DFT results

BaRuO₃ in #31 by r²SCANh -> net spin moment 0.00 μB/atom [measured: BaRuO3 (3C cubic perovskite, Pm-3m): saturation moment per atom 0.16 μB]
BeZrI₆ in #8 by HSE06 hybrid DFT -> calculated smallest valence-to-conduction band separation at the same k-point 2.78 eV, calculated E_g^SOC 2.43 eV
(101) Mg₄AgP₃ surface in #44 by r2SCAN meta-GGA -> γ_surf 0.52 J/m2
KCaBiF6 in Cmcm by r2SCAN meta-GGA -> net spin moment 0.00 μB/atom
(011) Pd₃As surface in #62 by r2SCAN meta-GGA -> non-dissociative H₂ adsorption energy with the r2SCAN functional -0.23 eV
YFe₄B in #191 by r2SCAN meta-GGA -> density 6.81 g/cm^3, energy relative to the most stable decomposition products 22 meV atom⁻¹, E_coh 4.99 eV atom⁻¹, DOS at the Fermi level 0.39 per eV per atom
Sc2Ta3Ge4 in Pnma, (011) surface by r2SCAN meta-GGA -> work function Φ 4.06 eV
Sn5Se6 in C2/m by r²SCAN+rVV10 -> modulus of rigidity 21 GPa, Young's modulus of elasticity 55 GPa
CsTi₃O₆ in #12 by r2SCAN meta-GGA -> bulk elastic modulus 78 GPa
double perovskite Ba₂YReO₆ by r2SCAN meta-GGA -> density 7.28 g/cm^3, energy relative to the most stable decomposition products -24 meV atom⁻¹, E_coh 6.20 eV atom⁻¹, DOS at the Fermi level 0.40 per eV per atom
LiCa₂IBr₂ClF in #11 by r²SCAN+rVV10 -> modulus of rigidity 9 GPa, Young's modulus of elasticity 23 GPa
(110) AgTaF₆ surface in #132 by r2SCAN meta-GGA -> γ_surf 0.21 J/m2
BaCuO₂ in #131 by r²SCAN+U -> ferromagnetic stabilization energy relative to the lowest competing magnetic order -100 meV per magnetic atom
BaSrCa₃V₃O₁₃ in #147 by r²SCAN+U -> volume per atom 14.7 Å³ per atom
TeO2F2 in P21/c by HSE06 hybrid DFT -> calculated VBM–CBM gap 4.15 eV
GeV₂O₄ in #227 by r2SCAN meta-GGA -> calculated VBM–CBM gap 0.81 eV